{"formula": "In2NAs", "sg": "R3m, #160", "case": "biaxial ε_∥ = -0.8%, (0001) plane", "xc": "MACE-MPA-0 (machine-learned potential)", "elastic strain energy [meV/atom]": 1.051, "avg. in-plane stress (+ = tension) [GPa]": -0.944}
{"formula": "Fe2OSe", "sg": "Cmmm", "case": "+2% biaxial strain in the (001) plane", "xc": "PET-OMat-S (machine-learned potential)", "volume [A^3/atom]": 16.0}
{"formula": "BiSbTe3", "case": "sheet, +2.4% biaxial strain in its plane", "xc": "PBE0@PBE", "theoretical E_g [eV]": 1.53}
{"formula": "Cs2SnClI5", "sg": "I4mm, #107", "case": "external pressure of 2 GPa", "xc": "PW91", "volume [A^3/atom]": 38.5}
{"formula": "InGa5P3As3", "sg": "Cm, #8", "case": "biaxial ε_∥ = -1.5%, (001) plane", "xc": "GGA-PBEsol", "average electron effective mass [m0]": 0.10}
{"formula": "Hf2Zr2C3N", "sg": "R-3m, #166", "case": "+1.6% biaxial strain parallel to (10-10), zero out-of-plane strain", "xc": "GGA-PBE", "⟨d_NN⟩ [angstrom]": 2.321, "shortest Hf–neighbor distance in the first coordination shell [angstrom]": 2.326, "longest Hf–X distance (X = first-shell neighbor) [angstrom]": 2.383}
{"formula": "WN", "sg": "P63mc", "xc": "GGA-PBEsol", "a [angstrom]": 2.889, "c [angstrom]": 6.416, "mass density [g/cm3]": 14.17, "⟨d_NN⟩ [angstrom]": 1.991, "shortest N–neighbor distance in the first coordination shell [angstrom]": 1.991, "longest N–X distance (X = first-shell neighbor) [angstrom]": 2.065, "expt.": "WN (phase not stated): density = 15940 kg/m³"}
{"formula": "MnZnTi2O6", "sg": "R3, #146", "xc": "rigid-ion Morse (force field)", "Hill shear modulus [GPa]": 70.45, "Young's modulus (Voigt–Reuss–Hill average) [GPa]": 183.0, "elastic constant C11 [GPa]": 310.7, "elastic constant C12 [GPa]": 121.7, "elastic constant C13 [GPa]": 71.69, "elastic constant C33 [GPa]": 239.1}
{"formula": "ordered Ga0.5Al0.5N", "sg": "R3m, #160", "case": "biaxial ε_∥ = +2%, (11-20) plane", "xc": "HSE06@PBE", "theoretical minimum vertical band gap [eV]": 3.614}
{"formula": "tetragonal SnO", "xc": "PBE+D3(BJ)", "N(E) within ~0.4 eV of E_F [states/eV per atom]": 0.045, "relative energy per atom vs. the Cmce (form 1) polymorph [meV/atom]": -123.5}
{"formula": "ordered AsSeBr0.25Cl0.25I0.5", "case": "free-standing 2D crystal, uniaxial ε = +0.75% along the shortest lattice translation", "xc": "HSEsol", "E_vac − E_VBM [eV]": 5.89}
{"formula": "ScInN2", "sg": "R-3m", "case": "+2% biaxial strain in the (10-10) plane", "xc": "GGA-PBE", "volume [A^3/atom]": 12.6}
{"formula": "Pb2SnTiO6", "sg": "R3m", "case": "+2% biaxial strain in the (0001) plane", "xc": "GLLB-SC", "theoretical E_g [eV]": 4.03}
{"formula": "ordered Mg0.25Cd0.25Zn0.5O", "sg": "Cm, #8", "xc": "SevenNet-0 (machine-learned potential)", "Hill shear modulus [GPa]": 33.46, "Young's modulus (Voigt–Reuss–Hill average) [GPa]": 91.57, "ν_H": 0.368, "polycrystalline longitudinal elastic wave velocity v_l [km s⁻¹]": 5.602, "isotropic aggregate V_S [km s⁻¹]": 2.557, "elastic-constant Debye temperature T_D [K]": 360.8}
{"formula": "ordered InGa0.5Al0.5O3", "sg": "P-6m2, #187", "xc": "WC", "volume [A^3/atom]": 11.4}
{"formula": "hcp Nb", "xc": "GGA-PBEsol", "mass density [g/cm3]": 8.573, "⟨d_NN⟩ [angstrom]": 2.833, "a [angstrom]": 2.833, "c [angstrom]": 5.177, "mean distance d_avg of the 12 nearest atoms from the Nb site [angstrom]": 2.948, "expt.": "Nb (Im-3m): density = 8.57 g/cm³ (at STP)"}
{"formula": "BiScO3", "sg": "Pmm2, #25", "xc": "GGA-PBE", "volume [A^3/atom]": 15.3, "expt.": "BiScO3 (C2): volume = 13.73 Å³/atom (diffraction)"}
{"formula": "NbSi3C2Ge2", "sg": "Amm2, #38", "xc": "r²SCAN", "theoretical E_g [eV]": 0.00}
{"formula": "ordered Hf0.25Ti0.75", "sg": "Imm2, #44", "case": "-1.2% [100] uniaxial strain", "xc": "vdW-DF2", "volume [A^3/atom]": 19.4}
{"formula": "SiO2", "sg": "P6222, #180", "case": "applied [0001]–[11-20] shear of +3.6%", "xc": "HSE06@PBE", "theoretical minimum vertical band gap [eV]": 7.618, "expt.": "unstrained SiO2 (P42/mnm): optical gap = 8.75 eV (single crystal, 290 K, optical absorption threshold)"}
{"formula": "RbLaCuO3", "sg": "Imm2, #44", "case": "external pressure of 2 GPa", "xc": "LDA", "N(E) within ~0.2 eV of E_F [states/eV per atom]": 0.152}
{"formula": "WCuAl4", "sg": "Cmme, #67", "xc": "EAM (force field)", "remark": "doubtful: it relaxed to a cell whose proportions differ from the given one's by over 8%", "lowest optical-branch frequency at the BZ center (negative for an imaginary mode) [cm⁻¹]": 10.68}
{"formula": "BiNbSe4", "sg": "Cm, #8", "xc": "SCAN", "N(E) within ~0.2 eV of E_F [states/eV per atom]": 0.207}
{"formula": "WS2", "case": "free-standing 2D crystal, strained -1% along both in-plane axes", "xc": "PET-MAD-S 1.6 (machine-learned potential)", "remark": "without LO-TO splitting", "maximum zone-center phonon frequency (no LO-TO splitting) [cm⁻¹]": 412}